First-principles data

| Compound | Symmetry | Case | experiment | Theory | Result |
|---|---|---|---|---|---|
| (11-1)-oriented Tl4SiS4 surface | Cc | - | - | r2SCAN+rVV10 | E_surf 0.22 J/m2 |
| HfZrN2 | R-3m | - | - | DFT-r2SCAN | RMS Fermi velocity v_F,rms 9.38 10⁵ m/s; ω_p (E ∥ a) 8.13 eV; plasma frequency along the b axis 8.13 eV; ħω_p,c 7.07 eV |
| Ge2WO5 | P21/c | - | - | DFT-r2SCAN | theoretical density 5.05 g/cm³; energy relative to the most stable decomposition products 111 meV/atom; cohesive energy (E_coh) 5.48 eV per atom |
| (010)-oriented ZnAlAsSe surface | Pmm2 | - | - | DFT-r2SCAN | E_surf 0.57 J/m2 |
| InSbS4 | P2/m | - | - | r2SCAN+rVV10 | r2SCAN-BTE κ_l ∥ a at room temperature 10.14 W/(m K); b-axis lattice thermal conductivity at room temperature from the Boltzmann transport equation with r2SCAN 11.54 W/(m K); κ_ph ∥ c (300 K, BTE, r2SCAN) 1.79 W/(m K); κ-weighted median phonon MFP (r2SCAN, BTE, 300 K) 56.5 nm; lattice contribution to the thermal conductivity at room temperature (directional average, single isotope per element, r2SCAN + BTE) 7.85 W/(m K); proportion of heat-carrying phonon scattering due to four-phonon interactions in an r2SCAN BTE calculation at room temperature 5.5 % |
| NaZr3Te6 | P-3m1 | - | - | DFT-r2SCAN | magnetization M 0.00 μB/atom |
| Sr3Hf2O7 | Ccce | - | - | DFT-r2SCAN | formation enthalpy -3.55 eV per atom |
| Sr2Cu(SeO3)3 | P-1 | - | - | r2SCAN+U | shear elastic modulus 25 GPa; Young's modulus 65 GPa |
| MgSnP2 | I-42d | temperature: 300, grain: 20, mass of: P, mass: 74.9 | - | Boltzmann equation in r2SCAN+rVV10, with P's mass set to 74.9 | κ_l,avg (T = 300 K, grain size 20 nm, BTE/r2SCAN, mass of one species altered) 3.04 W/(m K) |
| AgZn2InTe4 | I-4 | temperature: 300 | - | DFT-r2SCAN | maximum directional lattice thermal conductivity at room temperature from the Boltzmann transport equation with r2SCAN 3.79 W/(m K); lattice contribution to the thermal conductivity at room temperature (directional average, single isotope per element, r2SCAN + BTE) 3.80 W/(m K); proportion of heat-carrying phonon scattering due to four-phonon interactions in an r2SCAN BTE calculation at room temperature 22.5 %; κ-weighted median phonon MFP (r2SCAN, BTE, 300 K) 144.6 nm; r2SCAN-BTE κ_l ∥ a at room temperature 3.79 W/(m K); b-axis lattice thermal conductivity at room temperature from the Boltzmann transport equation with r2SCAN 3.79 W/(m K) |
| (011)-oriented LiGdO2 surface | Pnma | - | - | DFT-r2SCAN | E_surf 0.94 J/m2 |
| pyrite-type NiSe2 | Pa-3 | - | - | r2SCAN with the gap of HSE06, with independent particles | extinction coefficient k of the film at 365 nm 1.75; index of refraction of the film at 365 nm 3.39 |
| Cd3Se2S | Cc | - | - | r2SCAN+rVV10 | r2SCAN-BTE κ_l ∥ a at room temperature 5.30 W/(m K); b-axis lattice thermal conductivity at room temperature from the Boltzmann transport equation with r2SCAN 4.40 W/(m K); κ_ph ∥ c (300 K, BTE, r2SCAN) 5.08 W/(m K); κ-weighted median phonon MFP (r2SCAN, BTE, 300 K) 146.7 nm; lattice contribution to the thermal conductivity at room temperature (directional average, single isotope per element, r2SCAN + BTE) 4.98 W/(m K); proportion of heat-carrying phonon scattering due to four-phonon interactions in an r2SCAN BTE calculation at room temperature 39.6 % |
| ScInTe3 | R3m | - | - | optB88-vdW | formation enthalpy -0.78 eV per atom |
| ordered MgTe0.8S0.2 | I-4 | temperature: 600, bands: hse06, doping: 20 | - | r2SCAN's bands fitted to HSE06's (with spin-orbit coupling) | bandgap of the input band structure (HSE06 with spin-orbit coupling, negative if the bands overlap) 3.05 eV |
| Li2VF5 | C2/c | - | - | r2SCAN+U | formation enthalpy -3.20 eV per atom |
| Ba2MnTiO5 | Ima2 | - | - | HSE06, on the structure from r2SCAN+U | ε_inf 4.80 |
| SrZn5 | P6/mmm | - | - | DFT-r2SCAN | ratio of the two largest principal plasma energies (smaller/larger) 0.84; flat-surface solar absorptance 32 %; T_vis (daylight, 200 nm thick film) 0.00 %; localised surface plasmon Q factor (−ε_1/ε_2) for 555 nm light 0.30; reflectivity at 555 nm 64 %; reflectivity difference ΔR between polarisations at λ = 555 nm 3 points |
| Ca2SnO4 | Pbam | - | volume = 13.02 Å³/atom (diffraction) | DFT-HSE06 | cell volume per atom 13.0 Å³/atom |
| SrAl2As2O7 | R-3c | (11-20) surface | - | DFT-r2SCAN | E_surf 0.95 J/m2 |
| ordered CaSiAs1.5P0.5 | C2 | - | - | r2SCANh, of the electrons alone, at long wavelengths | double refraction 0.133; optical refractive index 2.954 |
| Y4GaN3 | P63/mmc | - | - | DFT-r2SCAN | formation enthalpy -1.58 eV per atom |
| BaSbSe2F | P-1 | - | - | AMSET without the carriers' screening of phonons (r2SCAN's bands fitted to HSE06's, with spin-orbit coupling) | relative contribution of polar optical phonons to hole scattering in the pure crystal at 600 K 96 %; p-type power factor anisotropy at 600 K (AMSET, best-axis peak over worst-axis value at the same doping) 382.3; (S²σ)_max for hole doping along the highest-PF axis (AMSET, T = 600 K) 5.7 μW/(cm K²); AMSET electrical conductivity at 600 K for a hole concentration of 10¹⁹ cm⁻³ 1 S/cm; hole mobility at p = 10¹⁹ cm⁻³ and 600 K (AMSET) 1 cm² V⁻¹ s⁻¹ |
| (011)-oriented MgSbF5 surface | P21/c | - | - | DFT-r2SCAN | E_surf 0.42 J/m2 |